rhombohedral BiGaCdSe (R3m)
functional: AM05
remark: doubtful: it includes the strain energy of another functional's geometry
E_f: -0.3 eV atom⁻¹

monoclinic AgNaO₂ (C2/m)
functional: PBEsol
remark: without LO-TO splitting
top zone-centre optical mode: 579 cm^-1

Mg4STe3 (Amm2)
functional: MS-PBEl
V/N: 31 Å³/atom

tetragonal Ga₂PdY₃ (P4/mmm)
functional: PET-OMat-S (machine-learned potential)
E_f: -0.7 eV atom⁻¹

orthorhombic Mo₄CoNb (Cmm2), same cell size and shape as NbWMo₄
functional: PBEsol
average DOS within approximately ±0.2 eV of the Fermi level: 0.976 states/eV per atom
spin polarization near E_F: -23.95 %
largest on-site spin moment: 0.823 μB

tetragonal CuMoTi (P4/nmm)
functional: LDA
remark: doubtful: it includes the strain energy of another functional's geometry
E_f: -0.2 eV atom⁻¹

tetragonal lithium aluminum disulfide (P4̄m2)
functional: PBEsol
calculated electronic band gap: 3.1 eV

trigonal AlNb₂MoC₂ (P3m1)
functional: r2SCAN
V/N: 13 Å³/atom

MgZn2S2Se (I-4m2)
functional: PET-OMAD-S+D3(BJ) (machine-learned potential)
lowest Γ-point phonon frequency excluding acoustic modes (imaginary reported as negative): 69.47 cm^-1

trigonal SnZrSe₂Te₂ (P3m1)
functional: rVV10
V/N: 30 Å³/atom

LaNbO4 (F-43m)
functional: PBEsol
V/N: 35 Å³/atom
experiment: LaNbO4 (C2/c): volume 13.95 Å³/atom (diffraction)

Cu2HgSiS4 (I-42m)
functional: PBEsol
incompressibility: 85 GPa